Calculated properties

LDA gives CdHg₃ZnSe₅ (Imm2, orthorhombic) (at p = 2 GPa) a cell volume per atom of 25.8 A^3/atom.

r²SCAN gives Ga2AlP3 (I-4m2) (at 4.5 GPa) a cell volume per atom of 19.4 A^3/atom.

LDA gives Ag₃ScCl₆ (R-3, rhombohedral) a cell volume per atom of 21.6 A^3/atom.

SCAN+rVV10 predicts that LiMgHgSb (F-43m, cubic) has a cell volume per atom of 20.9 A^3/atom.

Experiment gives GeO2 (P42/mnm) a volume of 9.21 Å³/atom (diffraction). GGA-PBEsol gives GeO₂ (Fddd, orthorhombic) a cell volume per atom of 10.5 A^3/atom.

HISS gives BeZn₃Se₃Te (Pmm2, orthorhombic) a cell volume per atom of 22.5 A^3/atom.

OFR2 predicts that MnGe4 (Im-3m) has a cell volume per atom of 17.9 A^3/atom.

GGA-PBEsol predicts that Ta₂MoN₃ (R32, rhombohedral) (uniaxial [0001] strain of +2%) has a cell volume per atom of 10.5 A^3/atom.

PBE0+SOC gives Zn2TiSnO6 (R3) a cell volume per atom of 10.7 A^3/atom.

r²SCAN predicts that Li3Ag2AuF6 (C2/m) has a cell volume per atom of 11.9 A^3/atom.

Measurements on Mg3BN3 (P63/mmc) find a volume of 12.46 Å³/atom (diffraction). vdW-DF-cx predicts that Mg₃BN₃ (P4/mmm, tetragonal) has a cell volume per atom of 10.7 A^3/atom.

PET-MAD-S 1.6 (machine-learned potential) gives In₆N₂P₂SbAs (P1, triclinic) a cell volume per atom of 23.4 A^3/atom.